Simulation summary

Si substituting for In in YScInN3 in Imm2 (under -1% of biaxial strain in the (100) plane, 1 in 5) was studied in DFT (PBE), where its lattice constant a equals 3.311 Å, its b lattice parameter equals 3.355 Å, its cell parameter along the c axis equals 14.03 Å, its average distance from the dopant site to its 6 nearest neighbors equals 2.107 Å and its volumetric strain based on volume per atom equals -0.251 %.
Within DFT (PBE), a P-on-Te substitution in wurtzite MgTe (biaxial ε∥ = -0.75% on (0001), 5.56% P) is found to have a lattice constant a of 4.572 Å, a cell parameter along the c axis of 7.472 Å, an average distance from the dopant site to its 4 nearest neighbors of 2.508 Å and a volumetric strain based on volume per atom of -0.990 %.
Within rVV10, monoclinic MoWTe4 in Cm is found to have a lattice constant a of 14.40 Å, a b lattice parameter of 3.605 Å, a cell parameter along the c axis of 6.243 Å, a density ρ of 8.183 g/cm3, a nearest-neighbor distance averaged over all atoms of 2.766 Å and a conventional unit cell angle β of 98.31 degrees.
Within DFT (PBE), Au substituting for Ni (site 2 of 5) in Fe3CoNi8 in Pmmm (6.25% Au) is found to have a lattice constant a of 3.561 Å, a b lattice parameter of 3.626 Å, a cell parameter along the c axis of 10.62 Å, an average distance from the dopant site to its 12 nearest neighbors of 2.579 Å and a volumetric strain based on volume per atom of 3.090 %.
hexagonal NbTaTe4 in P-6m2 was studied in PBE+D3(BJ), where its lattice constant a equals 3.608 Å and its cell parameter along the c axis equals 13.53 Å.
Within DFT (PBEsol), monoclinic InSc3YN5 in Cm is found to have a lattice constant a of 10.69 Å, a b lattice parameter of 3.254 Å and a cell parameter along the c axis of 7.963 Å.
monoclinic Pt2SSe3 in Pm was studied in rev-vdW-DF2, where its lattice constant a equals 4.962 Å, its b lattice parameter equals 3.734 Å, its cell parameter along the c axis equals 6.465 Å, its density ρ equals 9.138 g/cm3, its nearest-neighbor distance averaged over all atoms equals 2.478 Å and its conventional unit cell angle β equals 90.19 degrees.
cristobalite-like GeSe2 in I-42d was studied in DFT (PBEsol), where its lattice constant a equals 5.788 Å, its cell parameter along the c axis equals 9.611 Å, its density ρ equals 4.757 g/cm3, its nearest-neighbor distance averaged over all atoms equals 2.377 Å and its average distance between Se and its 2 nearest neighbours equals 2.377 Å. When it is measured, a = 5.731, c = 9.691 Å (powder X-ray diffraction). When GeSe2 (amorphous) is measured, the density is 4.22 g/cm³.
Within DFT (PBEsol), Cd substituting for Ga in CuAu-ordered InGaSb2 in P-4m2 (1 in 8) is found to have a lattice constant a of 4.473 Å, a cell parameter along the c axis of 6.352 Å, an average distance from the dopant site to its 4 nearest neighbors of 2.775 Å and a volumetric strain based on volume per atom of 0.741 %.
Within r2SCAN meta-GGA, hexagonal AgCs3O in P6_3/mmc is found to have a lattice constant a of 8.089 Å, a cell parameter along the c axis of 7.196 Å, a density ρ of 4.256 g/cm3, a nearest-neighbor distance averaged over all atoms of 3.073 Å and an average distance between Ag and its 12 nearest neighbours of 4.210 Å.
A Ga-on-Si substitution in rhombohedral Ge3Si3N8 in R-3m (1 in every 6 substituted) was studied in DFT (PBEsol), where its lattice constant a equals 5.671 Å, its cell parameter along the c axis equals 13.98 Å, its average distance from the dopant site to its 6 nearest neighbors equals 2.012 Å and its volumetric strain based on volume per atom equals 2.003 %.
rhombohedral MnNb in R-3m was studied in DFT (PBE), where its lattice constant a equals 2.981 Å, its cell parameter along the c axis equals 11.63 Å, its density ρ equals 8.230 g/cm3, its nearest-neighbor distance averaged over all atoms equals 2.592 Å and its minimum nearest-neighbour distance equals 2.592 Å.
Mg substituting for Sb in Sb2Se2Te in R-3m (12.5% Mg) was studied in PBE+D3(BJ), where its lattice constant a equals 4.060 Å, its cell parameter along the c axis equals 28.52 Å, its average distance from the dopant site to its 6 nearest neighbors equals 2.873 Å and its volumetric strain based on volume per atom equals -2.514 %.
A Hf-on-Zr substitution in tetragonal TiZr2N3 in I4/mmm (1 in every 10 substituted) was studied in DFT (PBE), where its lattice constant a equals 3.185 Å, its cell parameter along the c axis equals 13.49 Å, its average distance from the dopant site to its 6 nearest neighbors equals 2.227 Å and its volumetric strain based on volume per atom equals -0.263 %.
Within DFT (PBEsol), tetragonal NiPtCo in P4/nmm is found to have a lattice constant a of 2.629 Å, a cell parameter along the c axis of 10.49 Å, a density ρ of 14.31 g/cm3, a nearest-neighbor distance averaged over all atoms of 2.491 Å and a minimum nearest-neighbour distance of 2.421 Å.
Within DFT (PBEsol), Mg substituting for Ti (site 5 of 5) in TaTi7Si8 in Pmmm (1 in 14) is found to have a lattice constant a of 3.611 Å, a b lattice parameter of 7.586 Å, a cell parameter along the c axis of 8.402 Å, an average distance from the dopant site to its 12 nearest neighbors of 2.759 Å and a volumetric strain based on volume per atom of 0.617 %.